* Br6F3Lu2Y (C2/m, monoclinic), under uniaxial strain of -0.5% in the [001] direction: rVV10 lowest optical phonon at the zone centre (negative if imaginary) 40.52 cm⁻¹
* NaBiTi2O6 (R3), on the lattice of NaBiHf2O6: HSE03+SOC (remark: doubtful) calculated band gap 3.76 eV [observed: unstrained Bi0.5Na0.5TiO3 (rhombohedral perovskite, R3c): band gap = 3.3 eV]
* CrPt5 (P-62m, hexagonal): TM (remark: not the ground state) formation energy -0.08 eV per atom
* BiLuO4 (C2/c, monoclinic): HSE06 lattice constant a 7.186 Å, lattice constant b 11.01 Å, lattice constant c 5.186 Å, density 9.759 g/cm³, mean distance to the nearest neighbour 2.059 Å, β of the conventional cell 132.0 °